Benchmark for C22H2F10O2S3 (P-1)

Volume
- calculated, SevenNet-l3i5+D3(BJ) (machine-learned potential): 12.73 Å³/atom
- calculated, rVV10: 12.45 Å³/atom
- experiment: 12.86 Å³/atom (150 K, diffraction)